DFT results

Crystal; Symmetry; Functional; Atomic volume [Å3/atom]; measured
K3Y(BO3)2; No. 58; DFT (r2SCAN); 14.7; -
K3Fe4Cl12; P1; r2SCAN+U+rVV10; 23.7; -
Rb2MnCl4; I4/mmm; DFT (PBE); 30.2; volume = 29.40 Å³/atom (diffraction)
NbNi2Be3; No. 31; DFT (r2SCAN); 10.3; -
ScNi4Be; No. 65; DFT (r2SCAN); 11.9; -
Cs2NiF6; No. 225; r2SCAN+U; 19.5; -
SrBCF; No. 64; DFT (r2SCAN); 13.2; -
GdGaAl; No. 194; DFT (r2SCAN); 21.9; -